DFT results

Bi$_2$MgSnO$_6$ in R3 (gap: G0W0, wavelength: 248, period: 100, width: 30, height: 150) was studied in Meep, on r²SCAN with the gap of G0W0@r²SCAN, where its ER of the wire-grid polarizer (WGP) at 248 nm equals 9.5 dB and its TM transmittance of the wire-grid polarizer at 248 nm equals 66 %.

In the lab, BaWO4 (tetragonal, I41/a) shows a refractive index of 1.84 (at 1064 nm). barium tungstate-II was studied in r²SCANh, of the electrons alone, at long wavelengths, where its birefringence δ equals 0.083 and its RI equals 1.957.

Within DD-r²SCANH with spin-orbit coupling, CuIn$_3$P$_2$S$_2$ in P-4m2 is found to have a DD-r²SCANH direct–fundamental gap difference E$_g$,dir − E$_g$ of 0.00 eV.

La$_3$BiTe$_2$ in Cmmm was studied in r²SCAN+rVV10, where its enthalpy of formation equals -1.68 eV atom⁻¹.

RaSrMgP$_2$ in Cmc2$_1$ was studied in Boltzmann equation in r²SCAN+rVV10, where its ratio of coherence conductivity κ$_c$ to total lattice thermal conductivity κ$_L$ at 300 K (BTE with the r2SCAN functional) equals 4.92 %, its highest-to-lowest directional ratio of lattice thermal conductivity κ$_l$ at 300 K obtained by solving the BTE with r2SCAN force constants equals 2.72, its 300 K lattice thermal conductivity (LTC) in the lowest-κ direction from r2SCAN Boltzmann transport calculations equals 1.16 W m⁻¹ K⁻¹, its mean relative phonon linewidth at 300 K (BTE, r2SCAN) equals 2.00 % and its isotropically averaged lattice contribution to the thermal conductivity at 300 K (vdW-corrected r2SCAN) equals 2.15 W m⁻¹ K⁻¹.

Fe$_7$Ni$_2$ in C2/m was studied in DFT (r2SCAN), where its atomic volume equals 11.6 Å^3/atom.

Within DFT (r2SCAN), Mn$_2$CuAl$_3$ in Cmmm is found to have a crystal density of 5.22 g/cm3, a formation energy with respect to competing phases of 9 meV atom⁻¹, a cohesive energy of 3.81 eV atom⁻¹ and a total DOS at the Fermi energy of 0.30 per eV per atom.

The (111) surface of Co2AlB2 in Cmmm was studied in DFT (r2SCAN), where its E$_{surf}$ equals 1.63 J/m2.

Within DFT (r2SCAN), Bi$_2$GeTe$_4$ in R-3m is found to have an ε$_∞$ (r2SCAN) of 29.39.

Within DFT (r2SCAN), LiTi$_3$O$_6$ in C2/c (remark: the magnetic order is undecided) is found to have a maximum local magnetic moment of 0.23 Bohr magnetons, a J$_s$ of 0.10 T, a Fermi-level spin polarization magnitude of 81 % and an energy advantage of parallel spin alignment over the best alternative arrangement of 3 meV per magnetic atom.

Within HSE06 with independent particles, zircon-type holmium chromate is found to have an electronic dielectric constant ε$_∞$ (HSE06, IPA) of 4.39 and an optical absorption coefficient at 193 nm (HSE06 bands) of 44.42 per μm.

Within AMSET without the carriers' screening of phonons (r²SCAN's bands fitted to HSE06's, with spin-orbit coupling), Tl$_3$AgTe$_2$ in P2$_1$/c is found to have a relative contribution of polar optical phonons to hole scattering in the pure crystal at 600 K of 93 %, a best-to-worst-axis S²σ ratio at 600 K from AMSET, at the hole concentration that maximises the best-axis S²σ of 2.0, a p-type PF_max (AMSET, best axis, 600 K) of 8.7 μW/(cm K²), an AMSET electrical conductivity at 600 K for a hole concentration of 10¹⁹ cm⁻³ of 13 S/cm and a μ$_h$ (p = 10¹⁹ cm⁻³, 600 K, AMSET) of 8 cm² V⁻¹ s⁻¹.

sulvanite-type copper niobium sulfide was studied in DFT (r2SCAN), where its enthalpy of formation equals -0.72 eV atom⁻¹.

Within DFT (r2SCAN), Pt$_5$InP in P4/mmm is found to have a mean imaginary relative permittivity ε″ due to interband transitions in the 800–2500 nm range of 34.1, a mean absorption cross section per unit volume of a small sphere in water at wavelengths from 700 to 1350 nm of 3.0 μm² per μm³ and a mean absorption cross section per unit volume of a small sphere in water at wavelengths from 400 to 700 nm of 12.6 μm² per μm³.

Experiment gives NdAl3(BO3)4 (R32) a density of 4.15 g/cm³ (huntite, from lattice constants). rhombohedral neodymium aluminum borate was studied in hybrid DFT (HSE06), where its crystal density equals 4.16 g/cm3 and its formation energy with respect to competing phases equals 16 meV atom⁻¹.

Within an independent-particle absorption spectrum (r²SCAN, shifted to HSE06's gap), NaAs in P212121 is found to have a long-wavelength birefringence in the independent-particle approximation of 0.371, a difference in optical absorption threshold between polarizations of 0.43 eV, an independent-particle refractive index in the long-wavelength limit of 2.93, an IPA optical dielectric constant of 8.61 and a theoretical absorption onset offset E$_{onset}$ − E$_g$ of 0.09 eV.

Within DFT (LDA), Ta$_4$N$_5$ in I4/m is found to have an enthalpy of formation of -1.48 eV atom⁻¹.

PdPt4Sb2 in I4/mcm was studied in r²SCAN+rVV10, where its enthalpy of formation equals -0.06 eV atom⁻¹.

MgFe(CO$_3$)$_2$ in R-3 was studied in Boltzmann equation in r²SCAN+U, where its κ$_C$/(κ$_P$ + κ$_C$) at T = 300 K (r2SCAN+U phonon BTE) equals 3.14 % and its average phonon linewidth-to-frequency ratio at 300 K from the Boltzmann transport equation with r2SCAN+U equals 1.27 %.

Within r²SCANh, BaSr4O5 in C2/m is found to have an ε(0) of 20.3.

Within r²SCAN+U, Fe$_3$O$_2$(O$_2$)$_3$ in R-3m is found to have a maximum local magnetic moment of 3.86 Bohr magnetons, a J$_s$ of 0.00 T, a Fermi-level spin polarization magnitude of 0.00 % and an energy advantage of parallel spin alignment over the best alternative arrangement of -168 meV per magnetic atom.

Ta3Pd2 in R-3m was studied in r²SCAN+rVV10, where its crystal density equals 15.13 g/cm3, its formation energy with respect to competing phases equals 261 meV atom⁻¹, its cohesive energy equals 6.83 eV atom⁻¹ and its total DOS at the Fermi energy equals 0.91 per eV per atom.

Within r²SCAN+rVV10, TaVO$_5$ in Pnma is found to have an incompressibility of 118 GPa.

magnesium cyanamide in R-3m was studied in AMSET without the carriers' screening of phonons (r²SCAN's bands fitted to HSE06's, with spin-orbit coupling), where its relative contribution of polar optical phonons to hole scattering in the pure crystal at 600 K equals 97 %, its best-to-worst-axis S²σ ratio at 600 K from AMSET, at the hole concentration that maximises the best-axis S²σ equals 1.2, its p-type PF_max (AMSET, best axis, 600 K) equals 5.1 μW/(cm K²), its AMSET electrical conductivity at 600 K for a hole concentration of 10¹⁹ cm⁻³ equals 3 S/cm and its μ$_h$ (p = 10¹⁹ cm⁻³, 600 K, AMSET) equals 2 cm² V⁻¹ s⁻¹.

Ga$_4$GeSb$_2$Te in I-42m was studied in hybrid DFT (HSE06), where its lattice thermal conductivity along the most conductive direction at 300 K from the Boltzmann transport equation with HSE06 equals 13.48 W m⁻¹ K⁻¹.

LaGaTe$_2$ in P2$_1$/m was studied in DD-RSH-CAM with spin-orbit coupling, where its theoretical band gap equals 1.31 eV.

NdCoAl$_4$ in Pmma was studied in DFT (r2SCAN), where its crystal density equals 4.91 g/cm3, its formation energy with respect to competing phases equals -2 meV atom⁻¹ and its total DOS at the Fermi energy equals 0.25 per eV per atom.

Sc3Se4 in Cmmm was studied in phonons alone in PBEsol, at 300 K, where its electron mean free path at 300 K equals 9.9 nm.

The (121) facet of RbCO$_2$N$_4$ in P-1 was studied in DFT (r2SCAN), where its E$_{surf}$ equals 0.12 J/m2.

Hf4CN3 in R-3m was studied in DFT (PBEsol), where its electrical resistivity of a square nanowire 8 nm wide at 300 K equals 22.0 uOhm cm.

In the lab, GaS (3-layer polytype, R-3m) shows a band gap of 2.55 eV (film, room-temperature photoluminescence). GaS in R-3m was studied in hybrid DFT (HSE06), where its theoretical smallest valence-to-conduction band separation at the same k-point equals 2.58 eV.

Within r²SCANh, Ga$_4$GeSb$_2$Se in I-42m is found to have a theoretical band gap of 0.79 eV.